Simulation summary

orthorhombic Ru1 Ti3 in Cmcm; GGA-PBEsol (remark: without LO-TO splitting); highest optical phonon frequency at Γ: 308 1/cm
KNaLi2Be4P4 in C2/m; HSE; theoretical minimum direct band gap: 2.193 eV
Ba3SrTa2O9 in P63/m; MACE-MPA-0 (machine-learned potential); atomic volume: 17 A^3/atom; vs expt.: volume 16.35 Å³/atom (diffraction)
Cd3SSe2 in P3m1; GGA-PBEsol; atomic volume: 27 A^3/atom
scheelite-type lutetium arsenate; GGA-PBEsol; atomic volume: 11 A^3/atom; vs expt.: LuAsO4 (I41/amd): volume 12.53 Å³/atom (diffraction)
rhombohedral Cu1 F6 Pt1 in R-3, +2% uniaxial strain along [0001]; LDA+SOC; magnetization M: 0.1 μB per atom
orthorhombic Mo1 Pd3 in Pmmn; LDA; E_f: -0.1 eV per atom
orthorhombic Co1 Mn1 in Pmma, at 8 GPa; r²SCAN; lattice parameter along the a axis: 3.861 Å; cell length b: 2.393 Å; lattice constant c: 4.251 Å; crystal density: 9.631 g/cm^3; mean distance to the closest neighbouring atom: 2.374 Å; min. Mn–1NN distance: 2.373 Å
monoclinic Al2 Au2 S1 Se3 in C2; GGA-PBEsol; mean electronic dielectric constant ε∞: 8.635; orientationally averaged refractive index in the long-wavelength limit: 2.939
tetragonal In1 Mg1 Pt2 in I4/mmm; LDA (remark: without LO-TO splitting); highest optical phonon frequency at Γ: 299 1/cm
monoclinic copper germanium sulfide, -0.75% biaxial strain in the (001) plane; GGA-PBEsol; atomic volume: 18 A^3/atom
cubic Al1 Ca3 O1 in Pm-3m, -0.5% uniaxial strain along [110]; SOGGA; theoretical VBM–CBM gap: 0.0 eV
Mg4IrCuGe2 in P-6m2; MACE-MPA-0 (machine-learned potential); elastic stiffness coefficient c44: 40.05 GPa; Voigt-Reuss-Hill Poisson ratio ν_VRH: 0.278; longitudinal wave velocity of the polycrystalline aggregate: 4.762 km s⁻¹; polycrystalline transverse sound velocity: 2.640 km s⁻¹; Debye temperature from elastic constants: 337.0 K
monoclinic Cl1 I3 Tl4 in Cm; rVV10; average electron effective mass: 0.32 m_0
trigonal Nb1 Pt1 S2 Se2 in P-3m1; HSE06+D3(BJ); E_f: -0.8 eV per atom
monoclinic B1 S3 Sc1 in C2/m; GGA-PBEsol; lowest zone-centre optic mode frequency (negative when imaginary): 120.7 1/cm
tetragonal Ag1 B2 Cu1 S4 in I-4; r²SCANh; theoretical VBM–CBM gap: 2.8 eV
tetragonal Cu1 Nb2 Sb3 in P-4m2; HSE; theoretical VBM–CBM gap: 0.0 eV
orthorhombic sulfur(IV) oxide in Fdd2; PET-OMAD-S (machine-learned potential); lowest zone-centre optic mode frequency (negative when imaginary): 37.04 1/cm
monoclinic Al1 Bi1 Cl1 S4 Sb1 in Cm; HSE06+D3(BJ); bulk modulus K: 43 GPa
tetragonal Pb1 V2 in I4/mmm; GGA-PBEsol; elastic stiffness coefficient c13: 91.96 GPa; elastic stiffness coefficient c33: 212.8 GPa; elastic stiffness coefficient c44: 80.69 GPa; Voigt-Reuss-Hill Poisson ratio ν_VRH: 0.290; longitudinal wave velocity of the polycrystalline aggregate: 4.730 km s⁻¹; polycrystalline transverse sound velocity: 2.573 km s⁻¹
Ba6Cu2AuBi3 in Immm; HSE; E_f: -0.7 eV per atom
orthorhombic Al3 Ga3 P4 Sb2 in Pmm2; PET-MAD-S 1.6 (machine-learned potential); bulk modulus K: 67 GPa
tetragonal Cu1 Na2 Rb1 S2 in I4/mmm; optB88-vdW; E_f: -1.1 eV per atom